In the lab, YAsO4 (I41/amd) shows a = 7.039, c = 6.272 Å (chernovite, single crystal). According to LAK, chernovite (YAsO$_{4}$) has an a of 7.102 Å and a c lattice constant of 6.347 Å.
Experiment gives Pb4Ga4GeS12 (P-421c) a = 12.673, c = 6.128 Å (tetragonal). According to LAK, Pb$_{4}$Ga$_{4}$GeS$_{12}$ (P-42$_{1}$c) has an a of 12.973 Å and a c lattice constant of 6.356 Å.
According to r2SCAN+D3, half-Heusler ErPdBi has a V/N of 23.9 Å³/atom.
In experiments on Cu3NbS4 (P-43m), a = 5.501 Å (powder XRD). According to HSEsol, sulvanite Cu3NbS4 (P-43m) has an a of 5.476 Å.
At the DFT-PBE level, cubic Co$_{3}$O$_{4}$ (remark: in its own antiferromagnetic order) shows a magnetic moment per atom of 0.00 μB per atom.
Measurements on LiF (Fm-3m) find a refractive index of 1.392 (single crystal, visible). At the DFT-PBE level, LiF (Fm-3m) (remark: of the electrons alone, at long wavelengths) shows a RI of 1.43 and a Δn of 0.000.
When Pb2(VO)3(SeO3)5 (orthorhombic) is measured, the band gap is 3.14 eV. At the PBE+U level, Pb$_{2}$(VO)$_{3}$(SeO$_{3}$)$_{5}$ (Pnma) shows a theoretical band gap of 2.45 eV.
As measured, TlS (TlS II, α-NaFeO2 type, R-3m) has an optical gap of 1.0 eV (298 K, metastable high-pressure phase, measured at ambient pressure; approximate, ±0.1 eV, optical absorption). At the evGW0 level, tetragonal TlS (I4/mcm) (on the r2SCAN+rVV10 structure) shows a theoretical E$_{g}$ (direct) of 1.90 eV.